Calculations on TiTe2 (R3m) with rev-vdW-DF2 (remark: doubtful) yield a DOS near E_F (about ±0.2 eV) of 0.538 states/eV per atom.

Calculations on MoGeSi (No. 107) (+0.75% strain applied along the [001] axis) with DFT (LDA) yield a DOS near E_F (about ±0.2 eV) of 0.136 states/eV per atom.

With DFT-PBE, we obtain for As₄S₃Te₃ (No. 71) (at the lattice parameters of Sb₄S₃Te₃) (remark: doubtful: a control may not isolate what it is meant to, or may not be quite as described) a DOS near E_F (about ±0.2 eV) of 0.634 states/eV per atom.

Calculations on the Li-Au-Bi compound Li₂AuBi (No. 216) with DFT-PBEsol yield a DOS near E_F (about ±0.2 eV) of 0.123 states/eV per atom.

With DFT-PBEsol, we obtain for the V-Mn compound VMn (No. 221) (strained +5.4% in shear between [001] and [110]) (remark: doubtful) a DOS near E_F (about ±0.2 eV) of 0.364 states/eV per atom.

Calculations on Nb₄TiCN₄ (No. 160) (at the lattice parameters of Nb₄CrCN₄) with DFT-PBE yield a DOS near E_F (about ±0.2 eV) of 0.468 states/eV per atom.

Calculations on Au₆CTe (No. 187) with DFT (LDA) yield a DOS near E_F (about ±0.2 eV) of 0.338 states/eV per atom.

Experimentally, InAs (F-43m) has a shear modulus of 29.5 GPa (isotropic average of measured elastic constants), a Young's modulus of 74 GPa and a Poisson's ratio of 0.3. Calculations on InAs (P63/mmc) with DFT-PBEsol yield a DOS near E_F (about ±0.2 eV) of 0.395 states/eV per atom, a mean magnitude of the group velocity on the Fermi surface of 7.751 10⁵ m/s, a Hill shear modulus of 24.44 GPa, a polycrystalline Young's modulus (Hill) of 65.66 GPa, a total energy per atom referenced to the zinc-blende (B3) structure of 184.5 meV per atom and a Poisson's ratio (Voigt–Reuss–Hill average) of 0.343.

Calculations on Pd2Ga (P-62m) (on the lattice of Ag2Ga) with DFT-PBE yield a DOS near E_F (about ±0.2 eV) of 0.466 states/eV per atom.

Calculations on the Be-Mn-Zn compound Be₄MnZn (No. 216) with PW91 yield a DOS near E_F (about ±0.2 eV) of 0.329 states/eV per atom, a spin polarisation near the Fermi level of -62.12 % and a max. atomic spin moment m_s of 2.551 Bohr magnetons.

Calculations on collapsed tetragonal CaFe2As2 (I4/mmm) (-2.4% biaxial strain in the (110) plane, other dimensions held) with WC yield a DOS near E_F (about ±0.2 eV) of 0.498 states/eV per atom.

Calculations on tin germanide (SnGe) (No. 186) with LDA+SOC (remark: doubtful) yield a DOS near E_F (about ±0.2 eV) of 0.041 states/eV per atom.

Calculations on the Ti-Mo compound TiMo (No. 65) with AM05 yield a DOS near E_F (about ±0.2 eV) of 1.187 states/eV per atom and a mean magnitude of the group velocity on the Fermi surface of 4.497 10⁵ m/s.

With DFT-PBEsol, we obtain for 1T-LiTiS₂ a DOS near E_F (about ±0.2 eV) of 0.487 states/eV per atom and a mean magnitude of the group velocity on the Fermi surface of 3.895 10⁵ m/s.

As measured, Cr (Im-3m) has a shear modulus of 115.3 GPa (bcc), a Young's modulus of 279.1 GPa (293 K), a C11 of 350 GPa (bcc, single crystal, 298 K) and a C12 of 67.8 GPa (single crystal, 293 K). Calculations on bcc Cr with DFT-r2SCAN (remark: doubtful) yield a DOS near E_F (about ±0.2 eV) of 0.616 states/eV per atom, a mean magnitude of the group velocity on the Fermi surface of 5.670 10⁵ m/s, a Hill shear modulus of 130.8 GPa, a polycrystalline Young's modulus (Hill) of 340.4 GPa, an elastic stiffness coefficient c11 of 549.0 GPa and an elastic stiffness coefficient c12 of 153.3 GPa.

With DFT-r2SCAN, we obtain for indium aluminum oxide (InAlO₃) (No. 221) (3 GPa) a DOS near E_F (about ±0.2 eV) of 0.174 states/eV per atom.

With WC, we obtain for titanium tantalum silicide (Ti₃TaSi₄) (No. 47) a DOS near E_F (about ±0.2 eV) of 0.571 states/eV per atom.

Calculations on NbMoSe3Te (P3m1) (+1% biaxial strain in the (0001) plane) with optB88-vdW yield a DOS near E_F (about ±0.2 eV) of 0.559 states/eV per atom, a strain energy of 2.284 meV per atom and an average in-plane normal stress (+ tensile, − compressive) of 1.648 GPa.

With GFN1-xTB (tight binding), we obtain for Nb2SSe3 (P3m1) a DOS near E_F (about ±0.2 eV) of 1.427 states/eV per atom.

Calculations on yttrium tantalum selenide (YTaSe₄) (No. 187) (at the lattice parameters of InTaSe₄) with DFT (LDA) yield a DOS near E_F (about ±0.2 eV) of 1.035 states/eV per atom.

With DFT-PBEsol, we obtain for titanium manganese silicide (TiMnSi₂) (No. 4) (+1% strain applied along the [001] axis) a DOS near E_F (about ±0.2 eV) of 0.642 states/eV per atom, a spin polarisation near the Fermi level of 5.76 %, a max. atomic spin moment m_s of 0.593 Bohr magnetons, a strain energy of 0.768 meV per atom and a tension-positive uniaxial stress of 1.929 GPa.

Calculations on Ga₂Al₂N₃Sb (No. 6) with DFT-r2SCAN yield a DOS near E_F (about ±0.2 eV) of 0.140 states/eV per atom.

Calculations on Pt₃TeSe₅ (No. 156) ((0001) plane strained biaxially by +3%) with PBE+D3(BJ) (remark: doubtful: the average over energy may be far from the value at the Fermi level itself, and can even change the other way) yield a DOS near E_F (about ±0.2 eV) of 0.294 states/eV per atom.

Calculations on Ni₂GeSi (No. 31) ((001) plane strained biaxially by -2%) with DFT-PBEsol yield a DOS near E_F (about ±0.2 eV) of 0.308 states/eV per atom and an average in-plane normal stress (+ tensile, − compressive) of -5.662 GPa.